Computed values

Nb3Si (I-4, No. 82) by r²SCAN -> density 7.47 g/cm³, energy above competing phases 47 meV/atom, cohesive energy 6.44 eV/atom, states at Fermi level 0.69 per eV per atom; vs expt.: Nb3Si (hexagonal): density 7.8 g/cm³
Ca2OBr2 (P21/c, No. 14) by HSE06 -> calculated band gap 5.44 eV
Fe5Ni3 (Cmmm, No. 65) by r²SCAN -> shear modulus 77 GPa, Young's modulus 202 GPa
Au17Al12 (I-43m, No. 217) by PBEsol -> volume 16.5 Å³ per atom
GaCrVO4Cl (P-1, No. 2) by r2SCAN+U -> bulk modulus 96 GPa
PtHg2 (P-3m1) by optB86b-vdW -> density 17.32 g/cm³, energy above competing phases 200 meV/atom, states at Fermi level 0.35 per eV per atom; vs expt.: PtHg2 (PtHg2 type, tetragonal, P4/mmm): density 15.6 g/cm³ (calculated from lattice parameters)
MgSb2O4 (P42/mbc, No. 135) by r²SCAN -> formation energy -1.91 eV per atom
KRuO3 (Pm-3m, No. 221) by r2SCAN+U -> bulk modulus 136 GPa
GdAuO3 (Pbcm, No. 57) by r²SCAN -> largest atomic moment 6.87 μB, magnetisation 0.00 T, lead of parallel spins over the best other order -1 meV per magnetic atom
ordered W0.5Mo1.5N3 (P63/mcm, No. 193) by r²SCAN -> volume 10.7 Å³ per atom
cubic Na3Bi by r2SCAN+rVV10 -> calculated least direct gap 0.32 eV; vs expt.: Na3Bi (P63/mmc): band gap 0.36 eV (film, 1 layer, 5 K, scanning tunnelling spectroscopy)
NaCoPdO4 (Imma) by r²SCAN -> bulk modulus 152 GPa
BaCuO2 (P3121) by r2SCAN+U with independent particles and r2SCAN+U's gap, where absorption reaches 1 per μm -> photon energy at which absorption reaches 1 per μm 0.84 eV
NbF4 (I4/mmm) by r2SCAN+rVV10 -> formation energy -3.25 eV per atom
Ba4ZnGaN4 (I41/amd, No. 141) by r2SCAN+rVV10 -> volume 22.1 Å³ per atom
HfTiMoO7 (Cmcm) by r²SCAN -> formation energy -2.90 eV per atom